DFT results

We ran DFT (LDA) on the barium strontium lutetium oxide BaSr2Lu2O6 in No. 139 (at the lattice parameters of BaSr2Sc2O6) and found that its hole conductivity effective mass (directional harmonic mean) is 1.964 mₑ.
Experimentally, ZrAl3 (I4/mmm) has a Debye temperature of 577 K (single crystal, 295 K, from elastic constants, ultrasonic velocities). When L12 ZrAl3 is calculated with SevenNet-l3i5 (machine-learned potential), the isotropic aggregate V_P is 5.786 km/s, the S-wave velocity of the polycrystalline material is 2.565 km/s and the θ_D from elastic constants is 333.1 K.
We ran HSE06@PBE on Hf3Si3N8 in No. 5 (biaxial ε_∥ = -0.5%, (001) plane) and found that its computed minimum vertical band gap is 3.027 eV.
We ran EAM (force field) on Ag5Au2 in I4/mmm and found that its volume is 17 A^3/atom.
We ran DFT (r2SCAN) on Zr4Mg intermetallic in No. 12 and found that its average Mg-site bond length (10 nearest neighbors) is 3.149 Å.
When ordered Mg0.25Cd0.25Zn0.5O in No. 160 is calculated with MACE-MPA-0 (machine-learned potential), the volume is 13 A^3/atom.
We ran DFT (r2SCAN) on ordered Ta1.5Nb0.5WPt in No. 25 and found that its volume is 17 A^3/atom.
When MoCoPd2 in P4/mmm is calculated with MACE-MPA-0 (machine-learned potential), the second-order elastic constant C44 is 110.2 GPa, the ν_H is 0.286, the isotropic aggregate V_P is 5.688 km/s, the S-wave velocity of the polycrystalline material is 3.112 km/s and the θ_D from elastic constants is 428.0 K.
We ran r2SCAN+D3(BJ) on TaNb2Se6H3 in Cc and found that its heat of formation is -0.9 eV atom⁻¹.
We ran hybrid DFT (HSE06) on Sr2LuFeO6 in Fm-3m (-1% biaxial strain in the (001) plane) (remark: not the ground state) and found that its net spin moment is 0.3 μ_B/atom.
We ran DFT (r2SCAN) on HgCdSTe in R3m (-2% biaxial strain in the (0001) plane) and found that its lowest zone-center optical phonon frequency (negative if imaginary) is 21.09 cm-1.
When the hafnium palladium oxide HfPd2O6 in No. 162 is calculated with mBEEF, the heat of formation is -1.6 eV atom⁻¹.